Computed values

TiNbC₂ in P6̄m2; DFT-r2SCAN; DOS within ~0.2 eV of EF 0.281 states/eV per atom; mean magnitude of the group velocity on the Fermi surface 6.082 10⁵ m/s; intraband plasma frequency ωp (isotropic average) 4.789 eV; in-plane Drude plasma frequency 3.634 eV; unscreened plasma frequency along c 6.510 eV; direction-averaged ρλ 13.81 10⁻¹⁶ Ω m²
TiNiCo₅ in P4/mmm; DFT-r2SCAN (remark: doubtful); DOS within ~0.2 eV of EF 0.944 states/eV per atom; spin polarization near the Fermi level -78.59 %; maximum local spin moment 1.886 Bohr magnetons
Co2FeAl in Fm-3m, -2% biaxial strain in the (001) plane; DFT (LDA); DOS within ~0.2 eV of EF 0.609 states/eV per atom; mean magnitude of the group velocity on the Fermi surface 3.234 10⁵ m/s; spin polarization near the Fermi level -27.15 %; maximum local spin moment 2.525 Bohr magnetons; E(ε) − E(0) 8.043 meV per atom; mean in-plane stress σ∥ (positive = tensile) -5.442 GPa; vs measured: CoFe0.5Al0.5 (Pm-3m): ordered moment = 2.68 μB (film, 10 nm, for Fe, 300 K, XMCD sum rules)
Rh₂AlSi₂ in P3̄m1; DFT-HSE06; DOS within ~0.2 eV of EF 0.204 states/eV per atom; shear modulus (VRH average) 70.13 GPa; Hill-averaged Young's modulus 186.9 GPa; elastic stiffness constant C11 274.9 GPa; elastic stiffness constant C12 101.6 GPa; elastic stiffness constant C13 145.9 GPa
ordered Ta₀.₂₅Nb₀.₇₅Mo in Pmmm; r²SCAN+SOC; DOS within ~0.2 eV of EF 0.583 states/eV per atom
Zr₂RuIn in P4/mmm; optB86b-vdW; DOS within ~0.2 eV of EF 0.829 states/eV per atom
NiCu2In4 in R-3m, +3% biaxial strain in the (0001) plane; r²SCAN-L; DOS within ~0.2 eV of EF 0.451 states/eV per atom; mean in-plane stress σ∥ (positive = tensile) 2.566 GPa
Ir₂GeSb in Pmc2₁; optB86b-vdW; DOS within ~0.2 eV of EF 0.169 states/eV per atom
CuPd in P3m1, cell parameters taken from RhPd; WC; DOS within ~0.2 eV of EF 0.621 states/eV per atom; mean magnitude of the group velocity on the Fermi surface 5.248 10⁵ m/s
YCo₂SiAs in I4mm, cell parameters taken from YCo₂SiP; HISS; DOS within ~0.2 eV of EF 0.258 states/eV per atom; spin polarization near the Fermi level 4.30 %; maximum local spin moment 0.925 Bohr magnetons
GePb₃C₃Sn in Amm2; vdW-DF-cx; DOS within ~0.2 eV of EF 0.165 states/eV per atom
VWRhPt in Pmmm, +3% shear, axes [100] and [001]; DFT-HSE06; DOS within ~0.2 eV of EF 0.385 states/eV per atom; mean magnitude of the group velocity on the Fermi surface 7.346 10⁵ m/s; E(ε) − E(0) 7.367 meV per atom; shear stress τ 5.554 GPa
D022 TaNi3 in I4/mmm, -2.4% biaxial strain in the (001) plane; r²SCAN+SOC; DOS within ~0.2 eV of EF 0.371 states/eV per atom; mean magnitude of the group velocity on the Fermi surface 4.473 10⁵ m/s; E(ε) − E(0) 17.47 meV per atom; mean in-plane stress σ∥ (positive = tensile) -9.992 GPa
SnCd3SeTe3 in R3m; DFT-PBEsol; DOS within ~0.2 eV of EF 0.035 states/eV per atom
kotulskite (PdTe) in P6₃/mmc; optB88-vdW; DOS within ~0.2 eV of EF 0.558 states/eV per atom; mean magnitude of the group velocity on the Fermi surface 5.395 10⁵ m/s
TaAl in P2₁3; DFT-HSE06; DOS within ~0.2 eV of EF 0.555 states/eV per atom
Ba3LaO4 in C2/m, -1.5% biaxial strain in the (001) plane; DFT-r2SCAN; DOS within ~0.2 eV of EF 0.222 states/eV per atom; E(ε) − E(0) 4.511 meV per atom; mean in-plane stress σ∥ (positive = tensile) -2.516 GPa
BaPtZn₃ in I4mm; DFT-PBEsol; DOS within ~0.2 eV of EF 0.469 states/eV per atom; shear modulus (VRH average) 18.91 GPa; Hill-averaged Young's modulus 51.64 GPa; elastic stiffness constant C11 92.23 GPa; elastic stiffness constant C12 33.73 GPa; elastic stiffness constant C13 61.35 GPa
CuIn₄ in Pm3̄m; DFT-PBEsol (remark: doubtful); DOS within ~0.2 eV of EF 0.376 states/eV per atom
Ta₃Nb₂Rh in P4/mmm; DFT-PBEsol; DOS within ~0.2 eV of EF 0.792 states/eV per atom; shear modulus (VRH average) 57.41 GPa; Hill-averaged Young's modulus 158.2 GPa; elastic stiffness constant C11 281.1 GPa; elastic stiffness constant C12 211.9 GPa; elastic stiffness constant C13 160.1 GPa
Y₃SiC in Pm3̄m, cell parameters taken from Sc₃SiC; DFT-r2SCAN; DOS within ~0.2 eV of EF 0.303 states/eV per atom
HfNb₄ in C2/m; DFT-PBEsol; DOS within ~0.2 eV of EF 1.467 states/eV per atom
AlSb in P6₃/mmc, (0001) plane strained biaxially by +2%; WC; DOS within ~0.2 eV of EF 0.373 states/eV per atom; mean magnitude of the group velocity on the Fermi surface 8.424 10⁵ m/s
TiCr₂SiC₄ in P3m1; vdW-DF-C09; DOS within ~0.2 eV of EF 0.376 states/eV per atom